First-principles data

Compound & Space group & System & Method & Remark & Result & measured \\
\hline
ZnTe2V2O10 & P-1, #2 & neutral tellurium-site vacancy, calculated in a cell of 30 atoms & HSEsol & - & calculated widest gap in the density of states around EF 2.777 eV; calculated energy gap between occupied and unoccupied states 2.777 eV & - \\
MgCdHgS3 & - & (010)-oriented film, ~8 Å thick ({100} of the parent tetragonal lattice), outermost S replaced by Te & PBEsol+D3 & - & calculated VBM–CBM gap 0.81 eV & - \\
hcp Cu & P63/mmc & In substituting for Cu, under +1.5% of biaxial strain in the (0001) plane, 1 in 36 & HSE06 & doubtful & near-Fermi-level density of states (DOS, window half-width ≈ 0.4 eV) 0.223 states/eV per atom & - \\
Cu2AgAl3 & P4/mmm & - & r²SCAN & - & cell parameter a 2.858 angstrom; unit-cell parameter c 10.41 angstrom; ρ_calc 6.168 g cm⁻³; mean nearest-neighbour distance 2.615 angstrom; mean separation ⟨d⟩ between silver and its 8 closest neighbors 2.861 angstrom & - \\
Pd3In & P6_3/mmc, #194 & - & MACE-MPA-0 (machine-learned potential) & - & E_form -0.45 eV/atom & Pd3In (I4/mmm): formation enthalpy = -212.6 kJ/mol (powder, 320 K, liquid-tin solution calorimetry) \\
rhombohedral graphite (C) & R-3m & P substituting for C, 1 in 50 & PET-OMat-S (machine-learned potential) & doubtful: it includes the strain energy of another functional's geometry & energy of substitution 2.95 eV & - \\
NiCu2Zn3 & P-3m1, #164 & platinum replacing copper (site 3 of 3), 1 out of 12 & r²SCAN+SOC & doubtful & energy of substitution -0.85 eV & - \\
Ni3Al2(100) surface & Fdd2, #43 & d_slab = 6.3 Å & r²SCAN & doubtful: the cells may differ in a second way, such as a distortion that only some of them made, so their differences needn't come from the stated change & surface energy σ 2.04 J m-2 & - \\
Sc3InGaN5(010) surface & Imm2, #44 & d_slab = 4.5 Å & HSE06 & - & mean nearest-neighbour distance 2.154 angstrom; film thickness (nucleus to nucleus) 2.574 angstrom; shortest nearest-neighbor distance 2.062 angstrom & - \\
NaReF6(110) surface & Fm-3m, #225 & d_slab = 8.9 Å & PBEsol & - & calculated VBM–CBM gap 0.00 eV & - \\
TiTaN & P3m1, #156 & oxygen replacing nitrogen, 1 out of 9 & r²SCAN & - & cell parameter a 3.026 angstrom; unit-cell parameter c 4.839 angstrom; average distance from the impurity site to the 6 nearest atoms 2.173 angstrom; per-atom volume change ΔV/V0 -0.001 % & - \\
AuSn5Sb4(100) surface & I4/mmm, #139 & d_slab = 8.5 Å & HSE06 & - & electron work function 4.78 eV & - \\